Computed values

## MnNaF4 (R-3)
PBE results
total magnetic moment per atom: 0.67 Bohr magnetons per atom

## ordered Cs1.5Li0.5AgBi (C2/m)
r2SCAN+rVV10 results
total magnetic moment per atom: 0.00 Bohr magnetons per atom

## SiAs2O4F2 (P1)
PBE results
cell volume per atom: 21.0 Å³/atom

## ReGdO4Br2 (I-4m2), transition: Néel
the spins' linear response (PBE+U, then mean field) results
Néel temperature in the mean-field approximation (linear response): 3.0 K
Curie-Weiss temperature from linear response: -3 K

## ordered Ba0.5Sr0.5Te2 (I422)
PBEsol results
formation energy from the elements: -1.16 eV/atom

## Os4CeB4 (P4_2/n)
PBE results
total magnetic moment per atom: 0.00 Bohr magnetons per atom

## MnFe5As3 (Amm2)
PBE results
max. atomic moment: 3.00 μ_B
μ_0M_s: 1.06 T
spin polarization ratio at the Fermi energy (absolute value): 78 %
magnetic energy difference ΔE = E_other − E_FM (lowest-energy other order): 64 meV per magnetic atom

## zincblende CoN
r²SCAN results
total magnetic moment per atom: 0.00 Bohr magnetons per atom

## FeLiF4 (Cmmm)
HSE06 results
computed direct gap E_g^dir: 4.81 eV
density ρ: 3.46 g cm⁻³

## Li5VF8 (Cmmm)
r2SCAN+U results
density ρ: 2.86 g cm⁻³
formation energy ΔE_cp relative to the most competing phases: 49 meV per atom

## Na2Li5O2Cl3 (I4/mmm)
r²SCAN results
formation energy from the elements: -1.97 eV/atom

## IrSbTe (P213)
r²SCAN results
density ρ: 10.94 g cm⁻³
formation energy ΔE_cp relative to the most competing phases: -89 meV per atom
cohesive energy of the solid: 4.46 eV/atom
measured: density 11.2 g/cm³ (pyrite type, 298 K, ordered, X-ray density)

## ZnBe2N2 (I4/mmm)
r2SCAN+rVV10 results
total magnetic moment per atom: 0.00 Bohr magnetons per atom

## PtLi2S3 (C2/m)
r²SCAN results
density ρ: 5.11 g cm⁻³
formation energy ΔE_cp relative to the most competing phases: 47 meV per atom
cohesive energy of the solid: 3.88 eV/atom

## Li2OHCl (Pmma)
HSE06 results
computed direct gap E_g^dir: 7.04 eV

## In2Na2GeSe6 (Cc)
r²SCAN results
r2SCAN-calculated ε_inf: 5.28

## Sc2CaK2S5 (R3m)
HSE06 results
computed direct gap E_g^dir: 2.02 eV

## HfSiO4 (I4_1/amd)
the Bethe-Salpeter equation (on r2SCAN's bands) results
Bethe-Salpeter binding energy E_b of the first singlet exciton: 1.185 eV
splitting between the lowest singlet and the lowest bright exciton: 3 meV
energy of the first non-dark singlet exciton relative to the lowest singlet: 3 meV
singlet–triplet energy gap ΔE_ST: 123.0 meV

## MnFeO5As (C2/c)
PBE+U results
cell volume per atom: 12.8 Å³/atom

## NiLiO2 (P-1)
r2SCAN+U+rVV10 results
formation energy from the elements: -1.49 eV/atom
measured: NiLiO2 (R-3m): formation enthalpy -593.2 kJ/mol (powder, 298 K, high-temperature oxide melt drop solution calorimetry)

## Ni3Ca2B6 (Cmmm)
PBE results
shear modulus of elasticity: 115 GPa
Young's modulus E: 276 GPa

## Li2Mn2Hg13O3 (Cm)
r²SCAN results
max. atomic moment: 3.89 μ_B
μ_0M_s: 0.01 T
spin polarization ratio at the Fermi energy (absolute value): 19 %
magnetic energy difference ΔE = E_other − E_FM (lowest-energy other order): -134 meV per magnetic atom

## MgZrAu2 (Fm-3m)
r²SCAN results
cell volume per atom: 18.7 Å³/atom

## AgCd2InSe4 (Pc)
HSE06 results
computed bandgap energy: 1.22 eV